Simulation summary

[r²SCAN] KCrAs (P4/nmm): atomic volume = 25.0 A^3/atom
[r²SCAN] Cs15Mn2O3 (P-6): atomic volume = 100.2 A^3/atom
[r²SCAN] Ca₅PdCd₂ (Fmmm): atomic volume = 30.3 A^3/atom
[r²SCAN] Mg₂Ti₂NbN₅ (I4₁/a): atomic volume = 9.9 A^3/atom
[r²SCAN+rVV10] K₂NiOsO₆ (Fm-3m): atomic volume = 11.8 A^3/atom
[r²SCAN+U] Mn2UO6 (P-31m): atomic volume = 11.4 A^3/atom
[r²SCAN+U] VReF₆ (R-3): atomic volume = 13.7 A^3/atom
[r²SCAN+rVV10] BaSnS₂ (P2₁/c): atomic volume = 28.2 A^3/atom [experimental value: volume 28.57 Å³/atom (diffraction)]
[r²SCAN] KAuSe (P63/mmc): atomic volume = 27.2 A^3/atom [experimental value: KAuSe (Cmcm): volume 29.27 Å³/atom (diffraction)]
[PBE] TaNiP2 (Pnma): atomic volume = 13.8 A^3/atom
[HSE06] K₃BF₆ (Fm-3m): atomic volume = 14.0 A^3/atom
[r²SCAN] TiBeP (P4/nmm): atomic volume = 12.1 A^3/atom
[r²SCAN+rVV10] Rb₂MgSe₂ (Ibam): atomic volume = 33.1 A^3/atom
[r²SCAN] Sr₂ScOsO₆ (Fm-3m): atomic volume = 12.8 A^3/atom
[PBE] Mo₂Al₃Si (C2): atomic volume = 14.9 A^3/atom
[r²SCAN] SmPd₆In (Fm-3m): atomic volume = 16.8 A^3/atom
[r²SCAN+rVV10] CaOs₂P₂ (I4/mmm), NSP calculation: atomic volume = 16.0 A^3/atom
[r²SCAN+rVV10] Tl₄GdTe₃ (I4/mcm): atomic volume = 31.2 A^3/atom
[r²SCAN] KCu₂Au₃ (P6/mmm): atomic volume = 19.1 A^3/atom
[PBE] BaEu₂SiO₅ (I4/mcm): atomic volume = 15.0 A^3/atom
[rev-vdW-DF2] C15 NaPt₂: atomic volume = 17.8 A^3/atom [experimental value: volume 17.45 Å³/atom (diffraction)]
[r²SCAN] KUF₄ (Pnma): atomic volume = 15.7 A^3/atom
[HSE06] β-sodium gallate: atomic volume = 13.2 A^3/atom [experimental value: volume 13.12 Å³/atom (diffraction)]
[r²SCAN] Pb₃Bi (Pm-3m): atomic volume = 31.7 A^3/atom